{"compound": "CdSe2", "space_group": "Pbca", "method": "r2SCANh", "calculated minimum vertical gap between the valence and conduction bands [eV]": 1.44, "calculated electronic band gap Eg with SOC included [eV]": 1.25, "volumetric mass density [g/cc]": 5.95, "formation energy ΔEcp relative to the most competing phases [meV atom⁻¹]": 69}
{"compound": "Na6 O9 S2", "space_group": "#225", "method": "r²SCAN", "formation energy from the elements [eV atom⁻¹]": -1.87}
{"compound": "Bi1 Li7 Se2", "space_group": "#12", "method": "r²SCAN", "bulk modulus B0 [GPa]": 31}
{"compound": "Cu27Se16", "space_group": "P2", "method": "PET-MAD corrected by r2SCAN, by classical dynamics", "Arrhenius activation energy of copper diffusivity in the pristine bulk crystal from MD simulations using a DFT-corrected machine-learning potential [eV]": 0.21, "log Cu tracer diffusivity (or upper bound) in the defect-free crystal at 600 K [log₁₀ of cm²/s]": -5.11}
{"compound": "spinel CdAl2O4", "method": "a search for surface states (r2SCAN)", "semilocal-DFT surface bandgap [eV]": 2.37}
{"compound": "Ni9 Pt2 W1", "space_group": "#12", "method": "r²SCAN", "bulk modulus B0 [GPa]": 238}
{"compound": "FeTaO4", "space_group": "P-421m", "method": "r²SCAN", "shear modulus μ [GPa]": 106, "Young's modulus [GPa]": 275}
{"compound": "FeSi-type OsSi", "space_group": "#198", "system": "compare: mixture", "method": "PBEsol", "volume V from the PBE functional revised for solids (PBEsol) [Å³/atom]": 13.34, "E_f (PBEsol) [eV atom⁻¹]": -0.407, "experimental value": "volume = 13.22 Å³/atom (diffraction), formation enthalpy = -65.2 kJ/mol (298 K)"}
{"compound": "N1 Nd1 O5 Ta2", "space_group": "#62", "method": "HSE06", "formation energy from the elements [eV atom⁻¹]": -2.85}
{"compound": "Ni9Au2O13", "space_group": "Cm", "method": "r²SCAN", "remark": "the magnetic order is undecided", "magnetic moment per atom [μ_B/atom]": 0.04}
{"compound": "c-BN", "method": "r2SCAN+D4", "average volume per atom [Å³/atom]": 5.8, "experimental value": "volume = 5.91 Å³/atom (diffraction)"}
{"compound": "Ga1 Li1 S8 Se2 Zn8", "space_group": "#4", "method": "r2SCAN+rVV10", "magnetic moment per atom [μ_B/atom]": 0.00}
{"compound": "B1 Ge3 Nb5", "space_group": "#193", "method": "r²SCAN", "bulk modulus B0 [GPa]": 199}
{"compound": "In3 N4 Ta9", "space_group": "#193", "method": "r²SCAN", "calculated energy band gap [eV]": 0.00}
{"compound": "N3 Ta1 Zn2", "space_group": "#36", "method": "r2SCAN+rVV10", "bulk modulus B0 [GPa]": 161}
{"compound": "Heusler Rh2MnSn", "space_group": "#225", "method": "r²SCAN", "volumetric mass density [g/cc]": 10.31, "cohesive energy of the solid [eV atom⁻¹]": 4.94, "D(EF) [per eV per atom]": 0.29}
{"compound": "Cu3 Ga1", "space_group": "#59", "method": "r²SCAN", "formation energy from the elements [eV atom⁻¹]": -0.10}
{"compound": "Cu16 Li1 O32 Y7", "space_group": "#1", "method": "HSE06", "formation energy from the elements [eV atom⁻¹]": -1.56}
{"compound": "AgGe20O36", "space_group": "P-1", "method": "r²SCAN", "average volume per atom [Å³/atom]": 10.4}
{"compound": "C4 Ir1 N4 Y1", "space_group": "#87", "method": "r²SCAN", "magnetic moment per atom [μ_B/atom]": 0.00}
{"compound": "P3 S6 Tm7", "space_group": "#162", "system": "gap: HSE06, wavelength: 589, thickness: 500", "method": "an independent-particle absorption spectrum (r2SCAN+rVV10, shifted to HSE06's gap)", "remark": "4f levels left out", "calculated absorption onset relative to the band gap [eV]": 1.09, "RI at 589 nm": 3.54, "birefringence Δn at 589 nm": 0.552}
{"compound": "P10 Si7 Sr1", "space_group": "#1", "method": "the study of doping limits (r2SCAN, against HSE06's band edges)", "n-type pinning energy below the CBM [eV]": -0.50, "p-type Fermi level limit above Ev [eV]": 0.34}
{"compound": "Be2 O4 Ti1", "space_group": "#148", "system": "neutral V(O) defect", "method": "r²SCAN", "change in total supercell magnetisation on introducing a vacancy [Bohr magnetons]": 0.00}
{"compound": "HgF2·H2O", "space_group": "Pcca", "system": "(010) surface", "method": "band alignment in G0W0 (on r2SCAN's bands)", "quasiparticle ionisation energy (IE) from G_0W_0 [eV]": 10.56, "E_vac − E_CBM (G0W0, most stable face) [eV]": 6.77}